Computed values

Q: What does revTPSS give for tetragonal Al₂Ir in P4/mmm, tetragonal (uniaxial [110] strain of +1.5%, laterally clamped)?
A: The density of states N(E) averaged over approximately E_F ± 0.2 eV is 0.337 states/eV per atom and the ⟨v_F⟩ is 8.141 10⁵ m/s.

Task: estimate the SevenNet-l3i5 (machine-learned potential) result for epsilon-FeSi in P213.
Answer: B_0 188 GPa
In experiments on it, the bulk modulus is 160 GPa (B20, powder, neutron diffraction).

Task: estimate the GGA-PBE result for orthorhombic PdRuGe₂ in Pmn2₁, orthorhombic (ε_biax = +0.75% in the (100) plane).
Answer: cell volume per atom 15.8 Å^3/atom

Q: What does RPBE give for cubic perovskite HgCsF₃ (ε_biax = -1.2% in the (001) plane)?
A: The cell volume per atom is 21.4 Å^3/atom.
Experimentally, unstrained HgCsF3 (Pm-3m) has a volume of 19.09 Å³/atom (diffraction).

Task: estimate the DFT-LDA result for tetragonal Co₂PdFe in P4/mmm, tetragonal.
Answer: density of states N(E) averaged over approximately E_F ± 0.2 eV 0.939 states/eV per atom, spin polarization around the Fermi energy -63.72 % and maximum local spin moment 2.657 μ_B

Task: estimate the GGA-PBEsol result for monoclinic ordered Sc₀.₆Ga₀.₄N in C2/m, monoclinic (ε_biax = -1.5% in the (100) plane).
Answer: a-axis lattice constant 10.30 angstrom, b-axis lattice constant 3.063 angstrom, unit-cell edge length c 7.427 angstrom, theoretical density 5.533 g/cc, average nearest-neighbor distance ⟨d_NN⟩ 2.139 angstrom and shortest Sc–neighbor distance in the first coordination shell 2.164 angstrom

Q: What does GGA-PBE give for monoclinic ordered TaW₀.₅Mo₁.₅C₃ in Cm, monoclinic (uniaxial [001] strain of +4.5%, laterally clamped)?
A: The computed electronic band gap is 0.00 eV.

Q: What does GGA-PBE give for thortveitite (scandium disilicate)?
A: The E_form is -3.17 eV/atom.